formula & symmetry & functional & result & experiment \\
\hline
monoclinic VTiAm2O6 & C2/m & r2SCAN+U & E_form -3.17 eV/atom & - \\
tetragonal Au2CuGeTe4 & I-4 & r2SCAN+rVV10 & D(EF) 0.45 per eV per atom & - \\
tetragonal In4YCa3 & P4/mmm & r²SCAN & D(EF) 0.46 per eV per atom & - \\
monoclinic Sc4CTe2S & P2/m & r²SCAN & Im ε_inter at ħω = 3 eV 8.7; Im ε_inter at ħω = 5 eV 8.7 & - \\
La2MgHfO6 & P21/c & r²SCAN & dE_g/dP 7.1 meV/GPa; computed V(dE_g/dV) -1.06 eV; computed rate of change of the minimum vertical gap with the natural logarithm of volume -0.79 eV; inverse volume compressibility 150 GPa & - \\
Sc4Pt3 & R-3m & r²SCAN & D(EF) 0.48 per eV per atom & - \\
orthorhombic Cu2Sr2O5 & Pbam & r²SCAN & mean Bader atomic volume of strontium 15.4 Å3; mean Bader atomic volume of copper 9.2 Å3; mean Bader atomic volume of oxygen 12.2 Å3 & - \\
orthorhombic GeSb2Te4 & Pbam & r2SCAN+rVV10 & Pugh's ductility index (B/G) 2.55; longitudinal sound velocity vL 2.27 km/s; transverse elastic wave velocity vt 1.15 km/s; Debye sound velocity vD 1.29 km/s; characteristic Debye temperature Θ 120 K; κ_min 0.25 W m⁻¹ K⁻¹ & GeSb2Te4 (trigonal layered septuple-layer structure with Ge/Sb site disorder, R-3m): Debye temperature 164 K (single crystal, calorimetric, low-temperature heat capacity fit) \\